Calculated properties

Compound & Symmetry & Case & Functional & Remark & Highest-frequency Γ mode without LO–TO splitting [1/cm] & experiment \\
\hline
B2 ruthenium monosilicide & - & (001)-plane biaxial strain: +2% & PET-OMat-S (machine-learned potential) & without LO-TO splitting & 205 & - \\
ZnAl & R-3m, no. 166 & (0001)-plane biaxial strain: +1% & GGA-PBE & without LO-TO splitting & 272 & - \\
Na$_{2}$MgHg & P6$_{3}$/mmc, no. 194 & - & PET-MAD-S 1.6 (machine-learned potential) & without LO-TO splitting & 200 & - \\
SbWAs3 & R-3c & - & PET-MAD-S 1.6 (machine-learned potential) & without LO-TO splitting & 274 & - \\
nickel oxide & P4$_{2}$/mmc, no. 131 & - & SevenNet-l3i5 (machine-learned potential) & without LO-TO splitting & 460 & NiO (R-3m): highest zone-centre phonon 398.6 cm⁻¹ (295 K, infrared reflectivity) \\
WRe & Pm-3m, no. 221 & - & MACE-MPA-0 (machine-learned potential) & without LO-TO splitting & 97 & - \\
MoCoAl2 & P4/mmm & - & GGA-PBE & without LO-TO splitting & 361 & - \\
In$_{4}$Sb$_{3}$P & P-43m, no. 215 & uniaxial strain ∥ [110]: +0.75% & MACE-MPA-0+D3(BJ) (machine-learned potential) & without LO-TO splitting & 287 & - \\
half-Heusler MgNiBi & F-43m & at 2 GPa & r²SCAN & without LO-TO splitting & 238 & - \\
Sc$_{2}$AlN$_{3}$ & P-3m1, no. 164 & - & SevenNet-0 (machine-learned potential) & without LO-TO splitting & 747 & - \\
RuCo$_{2}$Ni$_{2}$Si$_{10}$ & I4mm, no. 107 & - & SevenNet-0 (machine-learned potential) & without LO-TO splitting & 374 & - \\
YAlN$_{2}$ & P3m1, no. 156 & - & PET-OMat-S+D3(BJ) (machine-learned potential) & without LO-TO splitting & 711 & - \\